With DFT (r2SCAN), we obtain for orthorhombic scandium platinum boride (Sc₂PtB₆) (Pbam) a calculated band gap with spin-orbit coupling of 0.00 eV.
Calculations on KLi3B4O8 (R-3) with r2SCAN shifted to the HSE06 gap yield a refractive index at long wavelengths of 1.55, an electronic permittivity of 2.41, a refractive index at 589 nm of 1.56, a birefringence at long wavelengths of 0.002, a birefringence at 589 nm of 0.002 and a Abbe number of 85.
With r2SCAN+rVV10, we obtain for cubic Sr-Ca-Ag-Bi compound SrCaAgBi (F4̄3m) an elastic constant (C11) of 78.5 GPa, an elastic constant (C12) of 18.9 GPa and an elastic constant (C44) of 20.3 GPa.
With DFT (r2SCAN), we obtain for hexagonal strontium tin oxide (Sr₂Sn₃O₈) (P6₃mc) a distance to the next valence band of 0.00 eV.
Calculations on monoclinic ordered Hf₀.₂₅Zr₀.₅Ti₀.₂₅N (P2/m) with DFT (r2SCAN) yield a resistivity times mean free path along worst axis of 8.07 ×10⁻¹⁶ Ω m².
With DFT (r2SCAN), we obtain for BaMg6Sn2 (P4/mmm) an interband ε2 (0.5 eV) of 36, an interband ε2 (0.75 eV) of 39, an interband ε2 (1 eV) of 35, an interband ε2 (1.25 eV) of 34, an interband ε2 (1.5 eV) of 34 and an interband ε2 (2 eV) of 25.
Calculations on cubic La-Ni-In compound LaNi₄In (F4̄3m) with DFT (r2SCAN) yield an electrons per atom (filled shells, In 5s) of 1.2, a band centre from the Fermi level (filled shells, In 5s) of -6.05 eV, an electrons per atom (filled shells, In 5p) of 2.1 and a band centre from the Fermi level (filled shells, In 5p) of -3.49 eV.
With hybrid DFT (HSE06), we obtain for C22H30CuN4O14S2 (P-1) a calculated least direct gap of 4.30 eV.
Calculations on monoclinic Mo₃P₄O₁₆ (P2₁/c) with r2SCAN+U yield an other spins edge below the valence band top of 1.65 eV and an other spins edge above the conduction band bottom of 1.13 eV.
Calculations on monoclinic lithium tetrabromogallate (P2₁/c) with r2SCAN+rVV10 shifted to the HSE06 gap yield a refractive index at long wavelengths of 1.85, an electronic permittivity of 3.43, a refractive index at 589 nm of 1.89, a birefringence at long wavelengths of 0.043, a birefringence at 589 nm of 0.047 and a Abbe number of 31.
Calculations on orthorhombic lanthanum scandium selenide (LaSc₂Se₄) (Cmcm) with DFT (r2SCAN) yield a field gradient Vzz (La) of 11.3 ×10²¹ V/m², a field gradient's asymmetry (La) of 0.79, a quadrupole coupling size (La) of 56.5 MHz, a highest NQR line (La) of 11.3 MHz, a field gradient Vzz (Sc) of -0.71 ×10²¹ V/m² and a field gradient's asymmetry (Sc) of 0.11.
Calculations on monoclinic rubidium uranium vanadium selenide (Rb₂U₂VSe₆) (C2/m) with r2SCAN+rVV10 yield a plasma frequency of 0.58 eV, a rms Fermi velocity of 1.50 ×10⁵ m/s, a resistivity times mean free path of 234 ×10⁻¹⁶ Ω m², a lowest plasma frequency of 0.04 eV, a highest plasma frequency of 0.95 eV and a resistivity times mean free path along best axis of 91.6 ×10⁻¹⁶ Ω m².
With DFT (r2SCAN), we obtain for tetragonal Mo-Mn-Co compound MoMnCo₂ (P4/mmm) a resistivity times mean free path along worst axis of 12.0 ×10⁻¹⁶ Ω m² and a spin polarisation of current of 42 %.
With DFT (r2SCAN), we obtain for orthorhombic Zr-W-Mn compound ZrWMn (Imma) a plasma frequency of 3.05 eV, a rms Fermi velocity of 3.43 ×10⁵ m/s, a resistivity times mean free path of 18.9 ×10⁻¹⁶ Ω m², a lowest plasma frequency of 1.78 eV, a highest plasma frequency of 3.59 eV and a resistivity times mean free path along best axis of 13.6 ×10⁻¹⁶ Ω m².
With r2SCAN+rVV10, we obtain for U(PO4)F2 (Pmmn) a distance to the next valence band of its spin of 0.00 eV.
With DFT (r2SCAN), we obtain for orthorhombic zirconium aluminum silicide (ZrAlSi) (Cmcm) an interband ε2 (0.5 eV) of 60, an interband ε2 (0.75 eV) of 30, an interband ε2 (1 eV) of 24, an interband ε2 (1.25 eV) of 22, an interband ε2 (1.5 eV) of 23 and an interband ε2 (2 eV) of 25.
With DFT (r2SCAN), we obtain for BaOs2Si2 (Fddd) an interband ε2 (0.5 eV) of 29, an interband ε2 (0.75 eV) of 16, an interband ε2 (1 eV) of 19, an interband ε2 (1.25 eV) of 18, an interband ε2 (1.5 eV) of 13 and an interband ε2 (2 eV) of 12.
Calculations on monoclinic C₁₀H₁₀O₂S₂ (C2/c) with r2SCAN+rVV10 yield an electron density of states mass of 2.6 m_e, an effective density of conduction states at 300 K of 1e+20 per cm³, a distance to the next conduction band of 0.04 eV, a hole mass of 11 m_e, a hole density of states mass of 11 m_e and an effective density of valence states at 300 K of 9.3e+20 per cm³.
Calculations on tetragonal Pa-Ru-Au compound PaRu₂Au (P4/mmm) with DFT (r2SCAN) yield a states at the Fermi level per eV per atom of its element (Pa 6d) of 0.23, a states at the Fermi level per eV per atom of its element (Pa 5f) of 0.30, a states at the Fermi level per eV per atom of its element (Ru 4d) of 0.95 and a states at the Fermi level per eV per atom of its element (Au 5d) of 0.25.
Calculations on cubic lithium copper manganese sulfide (LiCu₃MnS₄) (P4̄3m) with DFT (r2SCAN) yield a mean Bader basin volume (Li) of 3.8 Å³, a mean Bader basin volume (Cu) of 13.5 Å³, a mean Bader basin volume (Mn) of 10.3 Å³ and a mean Bader basin volume (S) of 26.4 Å³.
Calculations on monoclinic cobalt manganese selenide (CoMnSe₄) (P2/m) with r2SCAN+rVV10 yield a mean Bader charge (Co) of 0.57 e, a mean Bader charge (Mn) of 1.10 e and a mean Bader charge (Se) of -0.42 e.
Calculations on orthorhombic Ag-Zn compound AgZn (Cmcm) with DFT (r2SCAN) yield a formation energy of 0.0 eV per atom. In experiments on AgZn (β-brass (B2), Pm-3m), the formation enthalpy is -0.0325 eV/atom (298 K).
With hybrid DFT (HSE06), we obtain for triclinic ordered Rb₀.₅Li₀.₅NH₂SO₃ (P1̄) a calculated band gap of 7.2 eV.
Calculations on Sr2Sb2O2S3 (C2/m) with DFT (r2SCAN) yield an electron mass (along b) of 0.19 m_e, an electron mass (at 10° from [101]) of 0.64 m_e and an electron mass (at 11° from [10−1]) of 4.1 m_e.
With hybrid DFT (HSE06), we obtain for monoclinic lanthanum bismuth antimonide (La₆Bi₅Sb) (C2/m) a calculated band gap of 0.0 eV.
Calculations on Eu8(CN)(CN2)3I9 (P3m1) with r2SCAN+rVV10 yield a mean electron effective mass of 2.00 electron masses.
With r2SCAN+rVV10, we obtain for triclinic MnP₂S₈ (P1̄) a bulk modulus of 23 GPa.
With DFT (r2SCAN), we obtain for Y6C2Te3S (C2/m) an interband ε2 (3 eV) of 6.3 and an interband ε2 (5 eV) of 9.0.
Calculations on monoclinic magnesium aluminum oxide (Mg₅Al₇O₁₆) (P2/m) with DFT (r2SCAN) yield a plasma frequency of 0.69 eV, a rms Fermi velocity of 0.85 ×10⁵ m/s, a resistivity times mean free path of 93.4 ×10⁻¹⁶ Ω m², a lowest plasma frequency of 0.52 eV, a highest plasma frequency of 0.91 eV and a resistivity times mean free path along best axis of 57.2 ×10⁻¹⁶ Ω m².
With DFT (r2SCAN), we obtain for trigonal sodium lead gallium fluoride (NaPbGaF₆) (P312) a mean Bader basin volume (Na) of 7.8 Å³, a mean Bader basin volume (Pb) of 22.8 Å³, a mean Bader basin volume (Ga) of 6.5 Å³ and a mean Bader basin volume (F) of 15.8 Å³.
With DFT (r2SCAN), we obtain for cubic Mg-Zr-Rh-Pt compound MgZrRhPt (F4̄3m) an interband ε2 (3 eV) of 12 and an interband ε2 (5 eV) of 11.
With DFT (r2SCAN), we obtain for monoclinic Cu₃In₂P₄O₁₆ (P2₁/c) a volume of 12 Å³ per atom. Experimentally, it has a volume of 11.76 Å³/atom (diffraction).